Calculated properties

| Formula | Symmetry | Case | Theory | Remark | Result | experimental value |
|---|---|---|---|---|---|---|
| GaS6Sc4 | Cmcm | - | r²SCAN+rVV10 | - | E_form -1.89 eV atom⁻¹ | - |
| antiperovskite Ca3OSn | - | - | r2SCAN | with most of the surface rearranged | elongation of the equilibrium morphology 1; flatness of the equilibrium crystal shape 1; average surface energy γ_avg of the Wulff particle 0.976 J/m^2; E_form (5 nm NP) -1.638 eV atom⁻¹; sphericity Ψ of the equilibrium particle shape 0.96 | - |
| CuNb4Si | P4/mcc | - | r2SCAN | - | shear modulus G 93 GPa; Young's modulus E 240 GPa | - |
| YCuTe2 | P3m1 | - | the study of doping limits (r²SCAN+rVV10, against HSE06's band edges) | - | n-type dopability limit below the conduction-band minimum (CBM) 0.93 eV; p-type doping limit relative to the valence band maximum -0.19 eV | - |
| BBaBiS4 | C2/m | - | r²SCAN+rVV10 | - | atomic volume 24.7 Å³/atom | volume = 24.76 Å³/atom (293 K, diffraction) |
| Ge2O7Pb2Rb2 | P-3m1 | - | G0W0 with spin-orbit coupling | - | calculated bandgap 5.14 eV | - |
| β-CdP2 | P43212 | start: r²SCAN | G₀W₀@r²SCAN | - | minimum over k of E_c(k) − E_v(k) in r2SCAN-based G0W0 2.38 eV; G₀W₀/r²SCAN gap difference E_g(direct) − E_g(fundamental) 0.17 eV | band gap = 2.02 eV (single crystal, 293 K) |
| Pd5SbSe | P4/mmm | - | r2SCAN | - | E_form -0.29 eV atom⁻¹ | - |
| Ni3Si4 | R-3m | compare: mixture | PBEsol against the same mixture relaxed again | - | PBEsol decomposition energy ΔE_decomp (compound minus competing-phase mixture) 52 meV/atom | - |
| Cu2Ga2SeS3 | C2 | - | HSE06 | - | atomic volume 19.7 Å³/atom | - |
| Co2TaTe2 | Pbam | - | r²SCAN+rVV10 | - | barrier height for layer gliding 0.91 meV/Å^2; barrier height for layer gliding (at the higher-barrier gap where there are two) 0.91 meV/Å^2 | - |
| CsCl-type CdHo | - | - | r2SCAN | 4f moments left out | total magnetic moment per atom 0.00 Bohr magnetons per atom | - |